Simulation summary

HSE06 run on Na4Mg4Bi3Sb [Pmc21, #26] finished: calculated Eg^dir = 0.90 eV
HSE06 run on CdAlF5 [Immm] finished: calculated Eg^dir = 7.34 eV
HSE06 run on InGaS3 [Cmc21, #36] finished: calculated Eg^dir = 2.92 eV [experimental value: InGaS3 (P61): band gap = 2.73 eV (imaging spectroscopic ellipsometry)]
r2SCAN+rVV10 run on NaAuTe [Cmcm, #63] finished: calculated Eg^dir = 1.98 eV
HSE06 run on LaInO3 [R3c, #161] finished: calculated Eg^dir = 4.38 eV, calculated density = 7.01 g cm⁻³, energy relative to competing phases = 31 meV/atom
HSE06 run on ScSiO2(PO4) [P1, #1] finished: calculated Eg^dir = 7.16 eV
HSE06 run on BaHgOTe [Cmc21] finished: calculated Eg^dir = 1.45 eV
HSE06 run on BiTaOF6 [P21, #4] finished: calculated Eg^dir = 5.98 eV, calculated electronic band gap Eg with SOC included = 4.91 eV
HSE06 run on LiH3As2O7 [C2/m, #12] finished: calculated Eg^dir = 5.85 eV
HSE06 run on Cs2MgSnCl6 [Fm-3m] finished: calculated Eg^dir = 4.23 eV
HSE06 run on HgGaF4 [P21/c] finished: calculated Eg^dir = 4.36 eV, calculated electronic band gap Eg with SOC included = 4.17 eV
HSE06 run on NaScI2Cl6 [C2/m, #12] finished: calculated Eg^dir = 2.56 eV